rhombohedral BaTiO<sub>3</sub>, Rh<sub>Ti</sub>, 1-in-7 replacement / PBEsol / lattice parameter along the a axis: 5.613 Å / unit-cell parameter c: 6.879 Å / average bond length at the dopant site (6 nearest neighbors): 2.004 Å / change in average atomic volume: -1.429 %
triclinic Cd<sub>2</sub>Hg<sub>3</sub>Zn<sub>2</sub>Te<sub>7</sub> (space group P1), Al<sub>Hg</sub> (site 3 of 3), 1-in-6 replacement / r²SCAN / lattice parameter along the a axis: 4.553 Å / b-axis lattice constant: 10.20 Å / unit-cell parameter c: 11.11 Å / average bond length at the dopant site (4 nearest neighbors): 2.666 Å / change in average atomic volume: -0.168 %
monoclinic MgZn<sub>6</sub>O<sub>7</sub> (space group Cm) / HSE06 / lattice parameter along the a axis: 14.06 Å / b-axis lattice constant: 3.234 Å / unit-cell parameter c: 7.909 Å
zinc-blende TiC (space group F-43m) / r²SCAN / lattice parameter along the a axis: 4.723 Å
Au8Cu4Bi (space group C2/m), Cd substituting for Au (14-fold site), 1 in 16 / r²SCAN / lattice parameter along the a axis: 10.57 Å / b-axis lattice constant: 9.131 Å / unit-cell parameter c: 5.224 Å / average bond length at the dopant site (14 nearest neighbors): 3.015 Å / change in average atomic volume: 0.608 %
W3MoS8 (space group Pm) / r2SCAN+D3(BJ) / lattice parameter along the a axis: 7.177 Å / b-axis lattice constant: 3.171 Å / unit-cell parameter c: 9.579 Å / density ρ: 6.980 g/cm³ / mean nearest-neighbour distance: 2.402 Å / conventional unit cell angle β: 99.43 deg
γ-Ba<sub>4</sub>Ta<sub>2</sub>O<sub>9</sub> (space group P6<sub>3</sub>/m), Lu<sub>Ba</sub> (site 3 of 3), 1-in-8 replacement / r²SCAN / lattice parameter along the a axis: 5.986 Å / unit-cell parameter c: 16.43 Å / average bond length at the dopant site (6 nearest neighbors): 2.272 Å / change in average atomic volume: -4.089 %
hexagonal MgGa (space group P-6m2), In<sub>Ga</sub>, 1-in-18 replacement / r²SCAN / lattice parameter along the a axis: 3.201 Å / unit-cell parameter c: 4.425 Å / average bond length at the dopant site (12 nearest neighbors): 3.138 Å / change in average atomic volume: 1.425 %
monoclinic Na<sub>2</sub>ZnSnSSe<sub>3</sub> (space group Cm) / HSE06 / lattice parameter along the a axis: 7.643 Å / b-axis lattice constant: 8.014 Å / unit-cell parameter c: 6.960 Å / density ρ: 4.059 g/cm³ / mean nearest-neighbour distance: 2.565 Å / average distance from Sn to its 4 nearest neighbors: 2.504 Å
Sc4CN (space group C2/m) / r²SCAN / lattice parameter along the a axis: 10.98 Å / b-axis lattice constant: 3.276 Å / unit-cell parameter c: 5.664 Å
Y3O4Cl (space group Cmcm), N substituting for O (site 1 of 3), 1 in 16 / HSE06 / lattice parameter along the a axis: 4.026 Å / b-axis lattice constant: 11.68 Å / unit-cell parameter c: 11.62 Å / average bond length at the dopant site (3 nearest neighbors): 2.274 Å / change in average atomic volume: 1.042 %
tetragonal AgIn<sub>5</sub>S<sub>4</sub>Se<sub>4</sub> (space group P-42m) / r²SCAN / lattice parameter along the a axis: 5.748 Å / unit-cell parameter c: 11.69 Å
tetragonal Mg<sub>3</sub>TaIr<sub>4</sub> (space group P4/mmm), Ni<sub>Ir</sub>, 1-in-16 replacement / PBEsol / lattice parameter along the a axis: 4.369 Å / unit-cell parameter c: 6.216 Å / average bond length at the dopant site (8 nearest neighbors): 2.665 Å / change in average atomic volume: -0.326 %
cubic Laves phase ZrMo<sub>2</sub> / r²SCAN / lattice parameter along the a axis: 7.596 Å [measured: a = 7.6 Å (C15)]
tetragonal ordered In<sub>0.25</sub>Ga<sub>0.5</sub>Al<sub>0.25</sub>As (space group I-4) / r²SCAN / lattice parameter along the a axis: 5.783 Å / unit-cell parameter c: 11.53 Å
B2 CoAl (space group Pm-3m), Mn substituting for Al, 12.5% Mn / PBEsol / lattice parameter along the a axis: 2.823 Å / average bond length at the dopant site (8 nearest neighbors): 2.439 Å / change in average atomic volume: -0.019 %
orthorhombic Fr<sub>2</sub>Ga<sub>3</sub> (space group Fmmm) / r²SCAN / lattice parameter along the a axis: 8.819 Å / b-axis lattice constant: 8.819 Å / unit-cell parameter c: 17.63 Å
hexagonal ordered TaW<sub>0.5</sub>Mo<sub>0.5</sub>P<sub>2</sub> (space group P-6m2), Nb<sub>Ta</sub>, 1-in-8 replacement / r²SCAN / lattice parameter along the a axis: 3.273 Å / unit-cell parameter c: 13.01 Å / average bond length at the dopant site (6 nearest neighbors): 2.524 Å / change in average atomic volume: 0.072 %
hexagonal K<sub>2</sub>Mo<sub>3</sub>As<sub>3</sub> (space group P-6m2) / r²SCAN / lattice parameter along the a axis: 10.18 Å / unit-cell parameter c: 4.436 Å
SnGeSSe3 (space group C2/m) / r2SCAN+D3(BJ) / lattice parameter along the a axis: 25.35 Å / b-axis lattice constant: 3.674 Å / unit-cell parameter c: 6.347 Å
Mg2PtAg3O6 (space group C2/m) / r²SCAN / lattice parameter along the a axis: 5.306 Å / b-axis lattice constant: 9.192 Å / unit-cell parameter c: 6.399 Å / density ρ: 7.346 g/cm³ / mean nearest-neighbour distance: 2.024 Å / conventional unit cell angle β: 106.1 deg
cubic YPo (space group Fm-3m) / r²SCAN / lattice parameter along the a axis: 6.336 Å [measured: a = 6.251 Å (X-ray diffraction)]
orthorhombic MnCr<sub>2</sub>WO<sub>8</sub> (space group Cmmm) / r²SCAN (remark: not the ground state) / lattice parameter along the a axis: 6.353 Å / b-axis lattice constant: 6.458 Å / unit-cell parameter c: 5.905 Å
Ca2Pd3GaGe4 (space group P-4m2), Li substituting for Ga, 1 in 4 / r²SCAN / lattice parameter along the a axis: 4.214 Å / unit-cell parameter c: 10.64 Å / average bond length at the dopant site (4 nearest neighbors): 2.567 Å / change in average atomic volume: 0.174 %
2H-ZnSe, Zr<sub>Zn</sub>, 1-in-24 replacement / r²SCAN / lattice parameter along the a axis: 4.025 Å / unit-cell parameter c: 6.596 Å / average bond length at the dopant site (4 nearest neighbors): 2.650 Å / change in average atomic volume: 1.686 %
Ga4Al3Sb7 (space group R3) / r²SCAN / lattice parameter along the a axis: 11.51 Å / unit-cell parameter c: 10.66 Å
hexagonal SiO<sub>2</sub> (space group P6<sub>3</sub>22), Be<sub>Si</sub>, 1-in-12 replacement / HSE06 / lattice parameter along the a axis: 5.056 Å / unit-cell parameter c: 8.564 Å / change in average atomic volume: -0.817 %
HfTiV2Se8 (space group C2/m) / r2SCAN+D3(BJ) / lattice parameter along the a axis: 13.63 Å / b-axis lattice constant: 3.525 Å / unit-cell parameter c: 12.24 Å / density ρ: 6.062 g/cm³ / mean nearest-neighbour distance: 2.537 Å / conventional unit cell angle β: 116.6 deg
Mn3Ni (space group I4/mmm) / PBEsol (remark: doubtful) / lattice parameter along the a axis: 3.498 Å / unit-cell parameter c: 6.884 Å
monoclinic CaAg<sub>6</sub>Al<sub>6</sub> (space group C2/m), In<sub>Ag</sub> (site 3 of 3), 1-in-12 replacement / r²SCAN / lattice parameter along the a axis: 10.86 Å / b-axis lattice constant: 9.170 Å / unit-cell parameter c: 5.374 Å / average bond length at the dopant site (12 nearest neighbors): 3.002 Å / change in average atomic volume: 1.810 %
2H-BaNiO3 (space group P6_3/mmc, hexagonal) / HSE06 / lattice parameter along the a axis: 5.645 Å / unit-cell parameter c: 4.775 Å / density ρ: 6.150 g/cm³ / mean nearest-neighbour distance: 2.050 Å / average distance from Ba to its 12 nearest neighbors: 2.922 Å [measured: a = 5.625, c = 4.82 Å (powder X-ray diffraction)]
CsCl-type PdIn, Bi<sub>Pd</sub>, 1-in-16 replacement / r²SCAN / lattice parameter along the a axis: 3.310 Å / average bond length at the dopant site (8 nearest neighbors): 3.044 Å / change in average atomic volume: 3.927 %